{"formula": "LiNbO3-type ZnSnO₃", "sg": "R3c", "case": "uniaxial strain ∥ [0001]: +0.75%", "xc": "HSE06", "calculated Eg (direct) [eV]": 3.096, "observed": "unstrained ZnSnO3 (R3c): band gap 3.4 eV"}
{"formula": "Pb₅ZnSe₂Te₄", "sg": "P3m1", "xc": "PBEsol", "calculated Eg (direct) [eV]": 0.848}
{"formula": "CaInLiS₃", "sg": "C2/m", "xc": "HSE06", "calculated Eg (direct) [eV]": 2.571}
{"formula": "Mg3Zn3SiO8", "sg": "C2/m", "xc": "HSE06", "calculated Eg (direct) [eV]": 4.135}
{"formula": "Ag₂HfI₆", "sg": "R3̄", "case": "fixed Na₂HfI₆ cell", "xc": "r2SCAN+D3(BJ)", "calculated Eg (direct) [eV]": 1.823}
{"formula": "BeO", "sg": "Pm3̄n", "case": "at a pressure of 10 GPa", "xc": "M11-L", "calculated Eg (direct) [eV]": 5.318, "observed": "BeO (P63mc) at ambient pressure: band gap 10.6 eV"}
{"formula": "Sc₂S₃", "sg": "R3̄c", "case": "biaxial ε∥ = +1.6%, (112̄0) plane", "xc": "HSE06", "calculated Eg (direct) [eV]": 2.751, "observed": "unstrained Sc2S3 (Fddd): band gap 2.8 eV"}
{"formula": "chalcopyrite AgAlS₂", "case": "uniaxial ε_[001] = +2%, ε⊥ = 0", "xc": "DD-PBE0", "calculated Eg (direct) [eV]": 3.336, "observed": "unstrained AgAlS2 (I-42d): band gap 3.13 eV (single crystal, room-temperature gap)"}
{"formula": "Mg₂BeN₂", "sg": "I4/mmm", "xc": "HSE06", "calculated Eg (direct) [eV]": 2.734}
{"formula": "monoclinic As₂Te₃", "case": "uniaxial strain ∥ [001]: -3%", "xc": "r2SCAN+D3(BJ)", "calculated Eg (direct) [eV]": 0.610, "observed": "unstrained As2Te3 (alpha, monoclinic, C2/m): band gap 0.46 eV"}
{"formula": "In₃Al₃Sb₂As₄", "sg": "P3m1", "case": "at a pressure of 1 GPa", "xc": "HSE06", "calculated Eg (direct) [eV]": 0.923}
{"formula": "RhBiSe", "sg": "P2₁3", "case": "fixed RhSbSe cell", "xc": "HSE06", "calculated Eg (direct) [eV]": 1.092}
{"formula": "CaSn₂S₃", "sg": "P3̄m1", "xc": "HSE06", "calculated Eg (direct) [eV]": 0.892}
{"formula": "NaGaSi", "sg": "P6₃/mmc", "xc": "r2SCAN", "calculated Eg (direct) [eV]": 0.723}
{"formula": "Al₅P₄As", "sg": "I4̄m2", "case": "uniaxial strain ∥ [100]: -3.6%", "xc": "r2SCAN", "calculated Eg (direct) [eV]": 1.706}
{"formula": "In₂AlN₃", "sg": "Fmm2", "xc": "HSE06", "calculated Eg (direct) [eV]": 2.636}